Computed values

formula & symmetry & system & expt. & functional & remark & result \\
\hline
VRuFeIn & F-43m, no. 216 & - & - & HSE12s & doubtful & calculated minimum direct band gap 2.043 eV \\
Ba2Mg4CoPt & Pm & - & - & DFT (PBEsol) & - & E$_{f}$ -0.20 eV atom⁻¹ \\
PdNi$_{2}$B & Cmcm, no. 63 & - & - & AM05 & - & density of electronic states g(E) within roughly 0.2 eV on either side of the Fermi level 0.640 states/eV per atom \\
KRb2Ag3O6 & P2/m & - & - & hybrid DFT (HSE06) & - & a-axis lattice constant 4.865 Å; b 5.999 Å; lattice parameter c 7.108 Å; ρ 5.069 g/cm3; mean distance to the closest neighbouring atom 2.229 Å \\
Cu2ZnTiS4 & I-4 & - & - & hybrid DFT (HSE06) & - & cell volume per atom 19.2 Å3/atom \\
Hf$_{2}$ZrCrN$_{4}$ & Pmmm, no. 47 & - & - & DFT (r2SCAN) & - & K$_{0}$ 259 GPa \\
spinel magnesium orthogermanate & - & under 5 GPa pressure & Mg2GeO4 (Fd-3m) at ambient pressure: volume = 10.01 Å³/atom (diffraction) & rigid-ion Morse (force field) & - & cell volume per atom 10.1 Å3/atom \\
C$_{30}$H$_{15}$IN$_{9}$ & P1, no. 1 & under 1 GPa pressure & - & rVV10 & - & maximum first-shell bond length around iodine 2.107 Å; change in cell volume -6.573 % \\
Ru$_{3}$Pt$_{2}$PdNi$_{6}$ & Pmm2, no. 25 & - & - & N12 & doubtful: it includes the strain energy of another functional's geometry & E$_{f}$ 0.13 eV atom⁻¹ \\
Pd$_{3}$Si$_{4}$ & R-3m, no. 166 & - & - & vdW-DF2 & doubtful: it relaxed to a cell whose proportions differ from the given one's by over 8% & E$_{f}$ -0.07 eV atom⁻¹ \\
ordered Mg$_{0.125}$Hg$_{0.875}$O & Cm, no. 8 & - & - & DFT (r2SCAN) & - & cell volume per atom 16.3 Å3/atom \\
YSc2Pb4 & Immm & - & - & PET-OMat-S (machine-learned potential) & doubtful: it relaxed to a cell whose proportions differ from the given one's by over 8%; without LO-TO splitting & top zone-centre optical mode 203 cm-1 \\
Al4ZrGeS10 & Amm2 & - & - & DSH & - & calculated minimum direct band gap 1.723 eV \\
BeZn$_{2}$Te$_{3}$ & Cmc2$_{1}$, no. 36 & - & - & PBEsol+D3 & - & calculated bandgap 1.84 eV \\
ZnPo & P63mc & +3% biaxial strain in the (0001) plane & - & SG4 & - & energy difference ΔE with respect to the unstrained lattice 12.57 meV per atom; mean in-plane stress σ$_{∥}$ (positive = tensile) 2.208 GPa \\
In$_{3}$Al$_{3}$Se$_{2}$Te$_{4}$ & Cm, no. 8 & (001)-plane biaxial strain: +1% & - & HSE06+D3 & - & maximum first-shell bond length around aluminum 2.725 Å; strain perpendicular to the (001) plane -0.366 % \\
MnPt7 & I4/mmm & +0.75% uniaxial strain along [001] & - & SOGGA11 & - & calculated bandgap 0.00 eV \\
ordered YTa$_{0.5}$Nb$_{0.5}$O$_{4}$ & P2, no. 3 & - & - & DD-RSH-CAM & - & optical absorption threshold at 10 per micron 6.914 eV; reflectance at 589 nm 11.22 %; 589 nm refractive index 2.007; extinction coefficient at 589 nm 0.000; 193 nm refractive index 2.486; extinction coefficient at 193 nm 0.001 \\
ordered Ta$_{0.5}$Nb$_{0.5}$Ir$_{3}$ & P-6m2, no. 187 & +4.5% biaxial strain parallel to (0001), zero out-of-plane strain & - & SevenNet-0 (machine-learned potential) & - & energy difference ΔE with respect to the unstrained lattice 107.4 meV per atom; mean in-plane stress σ$_{∥}$ (positive = tensile) 21.78 GPa \\
RuCo$_{2}$NiRh$_{2}$Al$_{6}$ & Pmm2, no. 25 & - & - & DFT (PBEsol) & - & cell volume per atom 12.3 Å3/atom \\
Ir$_{3}$SiO$_{8}$ & Immm, no. 71 & - & - & hybrid DFT (HSE06) & - & calculated bandgap 0.00 eV \\
FePd$_{7}$ & I4/mmm, no. 139 & - & - & hybrid DFT (HSE06) & - & density of electronic states g(E) within roughly 0.2 eV on either side of the Fermi level 0.483 states/eV per atom; DOS spin polarization near E$_{F}$ -58.26 %; maximum site-projected spin moment 3.847 μB \\
Eu$_{3}$Si$_{6}$N$_{4}$O$_{9}$ & P3, no. 143 & - & - & PBE+U & - & E$_{f}$ -2.73 eV atom⁻¹ \\
RbV$_{4}$O$_{9}$ & Ama2, no. 40 & - & - & PBE+U & - & cell volume per atom 17.1 Å3/atom \\